Calculated properties

Task: estimate the r²SCAN+rVV10 shifted to the HSE06 gap result for cubic Cs2SrCaBr6 (No. 225).
Answer: static refractive index n(0) 1.71, high-frequency dielectric constant ε∞ 2.91, refractive index at 589 nm 1.73, Abbe number 35, E_onset (direct absorption, α = 1/μm) 5.82 eV and computed excess of the optical onset over the energy gap 0.26 eV

Task: estimate the DFT (r2SCAN) result for ZrTaRu (Cmcm).
Answer: computed band gap 0.00 eV

Task: estimate the DFT (r2SCAN) result for monoclinic Th2Co (No. 12).
Answer: unscreened Drude plasma energy 4.57 eV, minimum unscreened plasma energy over polarizations 3.37 eV, lowest volume plasmon energy Ep 12.88 eV, Q_LSP (−ε′/ε″) at 633 nm 0.35, solar energy absorption of an opaque layer 31 % and visible light transmittance of a 10 nm film 15 %

Task: estimate the r²SCAN+rVV10 result for monoclinic Y6AuTe3Se2 (No. 12).
Answer: volume-normalized absorption cross section of a small nanosphere in water (400–700 nm) 21 μm²/μm³ and volume-normalized absorption cross section of a small nanosphere in water (700–1350 nm) 10 μm²/μm³

Q: What does DFT (r2SCAN) give for hexagonal ScIr3B4 (No. 176)?
A: The N(EF) is 0.11 per eV per atom.

Task: estimate the r²SCAN+rVV10 shifted to the HSE06 gap result for cubic K2HgSe (No. 225).
Answer: static refractive index n(0) 2.43, high-frequency dielectric constant ε∞ 5.91, refractive index at 589 nm 2.80, E_onset (direct absorption, α = 1/μm) 2.60 eV, computed excess of the optical onset over the energy gap 0.11 eV and E_onset (direct absorption, α = 10/μm) 2.89 eV

Task: estimate the DFT (r2SCAN) result for orthorhombic La3BS6 (No. 36).
Answer: volume 24.8 Å^3/atom

Q: What does r²SCAN+U shifted to the HSE06 gap give for orthorhombic LaMnFeO5 (No. 55)?
A: The refractive index along the a axis at 589 nm is 2.26, the refractive index along the b axis at 589 nm is 2.49 and the refractive index at 589 nm for light polarized along c is 2.37.

Task: estimate the DFT (r2SCAN) result for tetragonal Nb2NiAu (No. 123).
Answer: Ni quadrupolar coupling constant CQ (absolute value) 11.4 MHz and highest pure quadrupole resonance frequency of nickel 5.68 MHz

Q: What does r²SCAN+rVV10 give for triclinic C22H24O4S2 (No. 2)?
A: The S 3p orbital occupancy per atom is 3.9 and the centre of gravity of the occupied S 3p states with respect to the top of the valence band is -2.20 eV.

Q: What does DFT (r2SCAN) give for hexagonal BaSrPd4In2 (No. 187)?
A: The reflectance dip wavelength is 440 nm and the R_min at the reflectivity dip is 40 %.

Task: estimate the r²SCAN+rVV10 result for monoclinic InZr2S4 (No. 10).
Answer: R at λ = 450 nm 38 %, R at λ = 550 nm 29 %, R at λ = 633 nm 25 % and R at λ = 650 nm 25 %

Q: What does DFT (r2SCAN) give for tetragonal HfNb2In (No. 123)?
A: The R at λ = 450 nm is 57 %, the R at λ = 550 nm is 56 %, the R at λ = 633 nm is 56 % and the R at λ = 650 nm is 57 %.

Q: What does DFT (r2SCAN) give for orthorhombic LaY2Sn (No. 63)?
A: The absolute value of the spin moment μS at the La site (SOC included) is 0.26 Bohr magnetons and the total spin moment (SOC included) is 1.02 μB per formula unit.

Task: estimate the DFT (r2SCAN) result for tetragonal Ti3PdO (No. 140).
Answer: R at λ = 450 nm 52 %, R at λ = 550 nm 49 %, R at λ = 633 nm 53 % and R at λ = 650 nm 54 %

Q: What does DFT (r2SCAN) give for orthorhombic Li5Cu4P6 (No. 71)?
A: The unscreened Drude plasma energy is 4.04 eV, the minimum unscreened plasma energy over polarizations is 3.68 eV, the lowest volume plasmon energy Ep is 18.01 eV, the solar energy absorption of an opaque layer is 60 %, the visible light transmittance of a 10 nm film is 63 % and the energy width ΔE of the hyperbolic window is 0.00 eV.

Task: estimate the DFT (r2SCAN) result for monoclinic NiCo2Se4 (remark: metallic, and in good metals electrons carry most of the heat).
Answer: K/μ 1.72, speed of longitudinal sound waves 4.52 km s⁻¹, transverse elastic wave velocity vt 2.59 km s⁻¹, average speed of sound 2.88 km s⁻¹, Debye temp. 335 K and minimum lattice thermal conductivity κ_min 0.83 W/(m·K)

Q: What does r²SCAN+rVV10 give for tetragonal Rb5PtO2Se (No. 123)?
A: The average Rb Bader charge is 0.79 e, the average Pt Bader charge is -0.05 e, the average O Bader charge is -1.18 e and the average Se Bader charge is -1.52 e.

Task: estimate the DFT (r2SCAN) result for trigonal Th2PON (No. 156).
Answer: Vzz at the N nucleus -1.34 ×10²¹ V/m², N-site field-gradient asymmetry parameter 0.00, N quadrupolar coupling constant CQ (absolute value) 0.661 MHz and highest pure quadrupole resonance frequency of nitrogen 0.495 MHz

Q: What does DFT (r2SCAN) give for Hf2VB6 (P6/mmm)?
A: The Vzz at the Hf nucleus is 9.66 ×10²¹ V/m², the Hf-site field-gradient asymmetry parameter is 0.01, the Hf quadrupolar coupling constant CQ (absolute value) is 787 MHz, the highest pure quadrupole resonance frequency of hafnium is 169 MHz, the Vzz at the V nucleus is -0.89 ×10²¹ V/m² and the V-site field-gradient asymmetry parameter is 0.05.

Q: What does r²SCAN+U give for h-LiMnBO3?
A: The hole effective mass in the ab plane is 35 m₀ and the hole effective mass along [001] is 1.5 m₀.

Measurements on CoSi3P3 (P21) find a smallest direct gap of 1.63 eV (powder, diffuse reflectance).
Q: What does GW (G0W0@r²SCAN) give for monoclinic CoSi3P3 (No. 4)?
A: The computed lowest direct bandgap is 1.81 eV, the Z_VBM is 0.71 and the CBM quasiparticle weight Z is 0.75.

Q: What does r²SCAN+rVV10 give for monoclinic HoPaS4 (No. 10)?
A: The hole mass 7° off [10−1] is 0.57 m₀, the hole effective mass along the b axis is 1.2 m₀ and the hole mass 14° off [101] is 2.9 m₀.

Q: What does DFT (r2SCAN) give for tetragonal Mg2TaPt9 (No. 123)?
A: The interband ε2 at 3 eV is 17 and the interband ε2 at 5 eV is 6.8.